CdC6 in P6/mmm by PBE => cell length a 4.272 Å, c 8.357 Å, density 2.320 g/cm³, nearest-neighbor distance averaged over all atoms 1.829 Å
CdAl2HfO6 in P-3m1, (0001) plane strained biaxially by +1.5% by PBE => cell length a 3.456 Å, c 11.29 Å, density 6.266 g/cm³, nearest-neighbor distance averaged over all atoms 1.924 Å, shortest Hf–X distance (X in the first shell) 2.144 Å, d_max from Hf to its first coordination shell 2.311 Å
Ni in Fm-3m, no spin by LDA => cell length a 3.418 Å, density 9.765 g/cm³, nearest-neighbor distance averaged over all atoms 2.417 Å [lab value: Ni (cubic close-packed, Fm-3m): density 8.902 g/cm³ (298 K); Ni (cubic, Fm-3m): a = 3.52 Å (300 K)]
CsAgF3 perovskite in I4/mcm, (001) plane strained biaxially by +1.5% by PBE => cell length a 6.681 Å, c 8.676 Å, density 5.106 g/cm³, nearest-neighbor distance averaged over all atoms 2.326 Å, shortest Cs–X distance (X in the first shell) 3.219 Å, d_max from Cs to its first coordination shell 3.341 Å [lab value: unstrained CsAgF3 (I4/mcm): a = 6.489, c = 8.52 Å (powder, X-ray diffraction)]
TiMo2ReS8 in Imm2, uniaxial strain ε = -0.5% along [100] by PBE+D3(BJ) => cell length a 3.140 Å, b-axis length 23.86 Å, c 5.513 Å, density 5.487 g/cm³, nearest-neighbor distance averaged over all atoms 2.387 Å, shortest Ti–X distance (X in the first shell) 2.381 Å
PdAsSe in Immm by PBE+D3(BJ) => cell length a 3.686 Å, b-axis length 5.458 Å, c 10.69 Å, density 8.043 g/cm³, nearest-neighbor distance averaged over all atoms 2.650 Å, shortest Pd–X distance (X in the first shell) 2.630 Å [lab value: PdAsSe (kalungaite, Pa-3): density 7.59 g/cm³ (calculated from X-ray cell, natural mineral)]
InGa2AlO6 in R3 by PBE => cell length a 5.132 Å, c 13.82 Å, density 5.961 g/cm³, nearest-neighbor distance averaged over all atoms 1.956 Å
Nb2S3Se in P3m1, +1% biaxial strain in the (0001) plane by PBE+D3(BJ) => cell length a 3.364 Å, c 11.99 Å, density 5.101 g/cm³, nearest-neighbor distance averaged over all atoms 2.491 Å, shortest Nb–X distance (X in the first shell) 2.456 Å, d_max from Nb to its first coordination shell 2.603 Å